DFT results

LaSBr (space group P63mc); r2SCAN+D4; density ρ 4.11 g/cm³; energy above the lowest-energy combination of other phases 164 meV per atom [lab value: LaSBr (CeSI type, orthorhombic, Pbca): density = 4.72 g/cm³ (X-ray density)]
defect pyrochlore W₂CsO₆; r2SCAN+rVV10; ΔE_f -2.38 eV per atom
Ti2CuBe3 (space group R-3m); PBE; density ρ 4.41 g/cm³; energy above the lowest-energy combination of other phases 17 meV per atom; cohesive energy (E_coh) 4.40 eV per atom; DOS at the Fermi level 0.48 per eV per atom
CoNbSi (space group Pnma); r2SCAN; shear modulus 141 GPa; Young's modulus E 352 GPa
Ba2CuSb2 (space group Ibam); the learned potential PET-MAD, at its own relaxed structure and not DFT's; MLIP-relaxed volume 34.72 Å³/atom; energy of formation from structural optimisation using only a machine-learning force field -0.950 eV per atom; ΔE_hull from MLFF-only structural relaxation 61 meV per atom
CaAl2Si2-type Mg₂BaAs₂ (space group P3̄m1); HSEsol; V/N 26.3 Å³/atom
Ti₅Fe₃O₁₂ (space group P1); r2SCAN+U; density ρ 4.67 g/cm³; energy above the lowest-energy combination of other phases 58 meV per atom
Be₂Ti₅B₄ (space group Imm2); r2SCAN; ΔE_f -0.67 eV per atom
Pd₂Cu₃O₅ (space group P4₂/m); r2SCAN; maximum magnetic moment on an individual atom 0.58 Bohr magnetons; magnetization 0.00 T; E(lowest non-FM order) − E(FM) -40 meV per magnetic atom
Fe2Mo2O5F3 (space group Amm2); r2SCAN+U; density ρ 5.17 g/cm³; energy above the lowest-energy combination of other phases 62 meV per atom
ordered MoNI₀.₅Cl₂.₅ (space group P1̄); r2SCAN+D4; theoretical band gap 1.11 eV
TiThAsH (space group P4/nmm); PBEsol; V/N 16.7 Å³/atom
orthorhombic NaOH, compare: structure; PBE against the same structure; GGA-PBE energy difference, this structure minus the lower one in the trial report -7 meV per atom
AlCr₂B₂ (space group Cmmm); PBE; density ρ 5.35 g/cm³; energy above the lowest-energy combination of other phases -24 meV per atom; cohesive energy (E_coh) 5.30 eV per atom; DOS at the Fermi level 0.48 per eV per atom
PbPdCa (space group P6̄2m); r2SCAN; ΔE_f -0.69 eV per atom
AuTlS (space group Pnma); HSE06; theoretical E_g (direct) 1.55 eV; theoretical E_gap with SO coupling 1.16 eV
Gd₆C₂O₅ (space group C2/m); PBE; density ρ 8.01 g/cm³; energy above the lowest-energy combination of other phases 42 meV per atom; cohesive energy (E_coh) 6.41 eV per atom; DOS at the Fermi level 0.03 per eV per atom
Cu3Au-type Zn₃Ti; PBE; V/N 15.1 Å³/atom [lab value: volume = 15.20 Å³/atom (diffraction)]
CuLaCaSe₂S (space group Cmcm); HSE06; theoretical E_g (direct) 1.90 eV
Sn₃Pt₁₃ (space group Im3̄m); PBE; shear modulus 46.6 GPa; Young's modulus E 130 GPa
In₂BaTe₄ (space group I422); r2SCAN with spin-orbit coupling; Rashba parameter at the conduction band minimum (r2SCAN) 0.05 eV Å; valley splitting at the valence band maximum (r2SCAN) 0.000 meV
BiAsO₄ (space group P2₁/m); PBE; V/N 15.8 Å³/atom [lab value: BiAsO4 (P21/c): volume = 13.35 Å³/atom (diffraction)]
Hf₂SrRaO₆ (space group Imm2); r2SCAN; magnetization M 0.00 μB per atom
PtNiNb (space group I4mm); r2SCAN; shear modulus 71.1 GPa; Young's modulus E 194 GPa
InSc₂KTe₄ (space group C2/m); HSEsol; theoretical band gap 1.13 eV
ZnBaSe₂ (space group I4̄2d); HSEsol; magnetization M 0.00 μB per atom
LuLiBr₄ (space group P2/c); HSE06; theoretical E_g (direct) 5.27 eV
MnCaO₃ (space group I4/mcm); r2SCAN+U; density ρ 4.61 g/cm³; energy above the lowest-energy combination of other phases 27 meV per atom
Ag3BiI6 (space group C2); r2SCAN+rVV10; theoretical band gap 2.16 eV
BiGa₂Sb (space group I4̄2d); PBE; density ρ 6.16 g/cm³; cohesive energy (E_coh) 2.69 eV per atom; DOS at the Fermi level 0.04 per eV per atom
PrB₂C₂ (space group P4/mbm); r2SCAN; shear modulus 126 GPa; Young's modulus E 304 GPa
TlAsS2 (space group P1), no spin; r2SCAN+rVV10; K_0 22 GPa